Simulation summary

Ra2TiO4 (space group Pna21) | r2SCAN meta-GGA | V/N: 19 Å3/atom
Ba₃SnO (space group Imma) | r2SCAN+rVV10 | V/N: 32 Å3/atom [measured: Ba3SnO (Pm-3m): volume = 32.34 Å³/atom (diffraction)]
ThNiSi (space group I41md) | r2SCAN meta-GGA | V/N: 19 Å3/atom
cesium trichlorostannate (CsSnCl₃) (space group P6₃/mmc) | r2SCAN+rVV10 | V/N: 33 Å3/atom [measured: CsSnCl3 (Pm-3m): volume = 33.35 Å³/atom (diffraction)]
AcBiSb2O8 (space group C2) | r2SCAN meta-GGA | V/N: 14 Å3/atom
Cs₃RhClF₅ (space group Cm) | r2SCAN+rVV10 | V/N: 23 Å3/atom
Cs₃InF₆ (space group Fm-3m) | r2SCAN meta-GGA | V/N: 23 Å3/atom
Li₂AlB₂ (space group R-3m) | DFT (PBE) | V/N: 12 Å3/atom
protactinium diantimonide (PaSb₂) (space group P4/nmm) | r2SCAN+rVV10 | V/N: 27 Å3/atom
Ce₃MgAlS₇ (space group P6₃) | r2SCAN meta-GGA | V/N: 23 Å3/atom
RbUO3Cl (space group C2/m) | r2SCAN meta-GGA | V/N: 22 Å3/atom [measured: RbUO3Cl (P21/m): volume = 20.88 Å³/atom (296 K, diffraction)]
HfAsTe (space group Immm) | r2SCAN+D4 | V/N: 22 Å3/atom
KTlF₂ (space group R-3m) | r2SCAN meta-GGA | V/N: 20 Å3/atom
Na₂SrPt₃H₉ (space group P-3m1) | r2SCAN meta-GGA | V/N: 10 Å3/atom
PtCu₂Au₇AlO₂ (space group R3m) | r2SCAN+rVV10 | V/N: 14 Å3/atom
Li₄PdPt₃ (space group P-6m2) | r2SCAN+rVV10 | V/N: 13 Å3/atom
EuCo₆Ni₆B₆ (space group R-3m) | r2SCAN meta-GGA | V/N: 10 Å3/atom
Na6HSe2Cl (space group Fm-3m) | r2SCAN+rVV10 | V/N: 21 Å3/atom
LiYb2Pt2 (space group Immm) | r2SCAN meta-GGA | V/N: 20 Å3/atom
MgRh₂O₄ (space group P2/m) | r2SCAN meta-GGA | V/N: 11 Å3/atom [measured: MgRh2O4 (Fd-3m): volume = 11.08 Å³/atom (diffraction)]
CaRh₂P₂ (space group I4/mmm) | r2SCAN meta-GGA | V/N: 16 Å3/atom
SrCaSi (space group Pnma) | r2SCAN+rVV10 | V/N: 30 Å3/atom [measured: volume = 30.63 Å³/atom (diffraction)]
PdInSb (space group I4/mmm) | r2SCAN meta-GGA | V/N: 22 Å3/atom
zinc(II) chloride (ZnCl₂) (space group P3₁21) | DFT (PBEsol) | V/N: 26 Å3/atom [measured: ZnCl2 (P21/c): volume = 25.33 Å³/atom (diffraction)]
In₂ZrBr₆ (space group Fm-3m) | r2SCAN+rVV10 | V/N: 32 Å3/atom
RbSbTe₂ (space group R-3m) | r2SCAN meta-GGA | V/N: 38 Å3/atom
CsNaCuI3 (space group Cmcm) | r2SCAN+rVV10 | V/N: 36 Å3/atom
LuI₂Br (space group C2) | r2SCAN+rVV10 | V/N: 39 Å3/atom
LiAu₃ (space group I4/mmm) | r2SCAN meta-GGA | V/N: 16 Å3/atom [measured: LiAu3 (Pm-3m): volume = 15.68 Å³/atom (diffraction)]
DyS2 (space group P4/nmm) | r2SCAN meta-GGA | V/N: 20 Å3/atom
La₂AsO₄(N₃) (space group C2/m) | r2SCAN+rVV10 | V/N: 17 Å3/atom
NaMoN₂ (space group P6₃/mmc) | DFT (PBE) | V/N: 11 Å3/atom